Ca2GaTaO6 (P21/c)
functional: r²SCAN
V/N: 11 Å³/atom

1T-TiS2
functional: r2SCAN+rVV10
V/N: 19 Å³/atom
measured: volume = 18.96 Å³/atom (diffraction)

cubic Rb2KFeF6
functional: HSE
optical dielectric constant: 2.08
n: 1.44
optical anisotropy Δn: 0.000
electronic zero-frequency reflectivity R(0): 0.033
α_el: 11.0 Å³ per formula unit

Ba2CaP2 (P21/c, No. 14)
functional: r2SCAN+rVV10
rms displacement of Ba along the a axis at 298 K: 0.128 angstrom
√⟨u_b²⟩ of Ba at 298 K: 0.131 angstrom
root-mean-square displacement of barium along the c axis at 298 K: 0.121 angstrom
rms displacement of Ca along the a axis at 298 K: 0.110 angstrom
√⟨u_b²⟩ of Ca at 298 K: 0.113 angstrom
root-mean-square displacement of calcium along the c axis at 298 K: 0.116 angstrom

MgWO4 (C2/c, No. 15), temperature: 300 K
functional: r2SCAN+rVV10
100 × F_cubic/F_harmonic at classical thermal displacements: 14
percent 4-phonon contribution to τ⁻¹ of heat-carrying phonons: 9
percentage of lattice thermal conductivity from wave-like tunnelling: 6

pyrite-type PtP2
functional: HSE
optical dielectric constant: 16.2
n: 4.02
optical anisotropy Δn: 0.000
electronic zero-frequency reflectivity R(0): 0.362
α_el: 9.35 Å³ per formula unit

CdI2-type SiS2, temperature: 300 K
functional: r2SCAN+rVV10
lattice thermal conductivity κ_L in the a direction: 36 W m⁻¹ K⁻¹
κ_L,b: 36 W m⁻¹ K⁻¹
c-axis lattice thermal conductivity: 2.9 W m⁻¹ K⁻¹

SrMn2AsP (I4mm, No. 107), temperature: 300 K
functional: r²SCAN
lattice heat conductivity: 3.8 W m⁻¹ K⁻¹
κ_L (isotopically pure): 3.8 W m⁻¹ K⁻¹
polycrystalline lattice thermal conductivity (100 nm grain size): 2.8 W m⁻¹ K⁻¹
lattice thermal diffusivity: 2.0 mm²/s
constant-volume volumetric heat capacity ρc_v: 1.87 MJ/(m³ K)
heat-capacity-weighted phonon–phonon linewidth in per cent of frequency: 1.4